Calculated properties

[rMS-RPBEl] Pt2AgZn in Pmm2: volume = 15 A^3/atom
[PBEsol] CaRu2P2 in I4/mmm: volume = 16 A^3/atom
[rigid-ion Morse (force field)] zinc metastannate (ZnSnO3) in Amm2: volume = 17 A^3/atom
[HSE06+D3(BJ)] HfZrSn2S8 in C2/m: volume = 22 A^3/atom
[r2SCAN] Zn2CdGe3As6 in C2: volume = 23 A^3/atom
[PBEsol+D3(BJ)] SrMg2SbBi in P3m1: volume = 29 A^3/atom
[PET-OMAD-S+D3(BJ) (machine-learned potential)] Hf2GeN4 in I-42d: volume = 12 A^3/atom
[HISS] tetragonal yttrium dicarbide in I4/mmm, (001) in-plane biaxial strain of -2%: volume = 13 A^3/atom; vs experimental value: unstrained YC2 (I4/mmm): volume 13.95 Å³/atom (diffraction)
[HSE06] AuGeSb in P2_13: volume = 22 A^3/atom
[PBEsol] wurtzite germanium carbide: volume = 12 A^3/atom
[PBEsol] BaPdO3 in Pm-3m: volume = 13 A^3/atom
[rev-vdW-DF2] silicon tetrabromide (SiBr4) in I-42m: volume = 34 A^3/atom; vs experimental value: SiBr4 (P21/c): volume 33.91 Å³/atom (147 K, diffraction)
[PBEsol] In2PbBr2I2 in C2/m: volume = 37 A^3/atom
[r2SCAN-L] Ag2CdGeTe4 in I-42m: volume = 33 A^3/atom
[r2SCAN+D3(BJ)] Hf4Ta4Se3S in I4mm: volume = 19 A^3/atom
[BEEF-vdW] LiPd2Sn in Fm-3m: volume = 16 A^3/atom; vs experimental value: volume 15.36 Å³/atom (diffraction)
[r2SCAN] Sr4SSe3 in P4/mmm: volume = 30 A^3/atom
[PBEsol+D3(BJ)] ordered Cd0.5Hg0.5Se in P4/mmm: volume = 22 A^3/atom
[GFN1-xTB (tight binding)] In6As5Sb in P3m1: volume = 29 A^3/atom
[rMS-RPBEl] Ta2NbRu in Fm-3m: volume = 16 A^3/atom
[PET-MAD-S 1.6 (machine-learned potential)] ZrCu5Sb in P4/mmm (remark: doubtful: it relaxed to a cell whose proportions differ from the given one's by over 8%): volume = 16 A^3/atom
[PET-OMat-S (machine-learned potential)] Mg2InSc3Cu6 in Immm: volume = 16 A^3/atom
[HSE06] MgHgSn2As3P in P1: volume = 27 A^3/atom
[r2SCAN+D3(BJ)-ATM+SOC] CaMgAg2Zn in F222: volume = 21 A^3/atom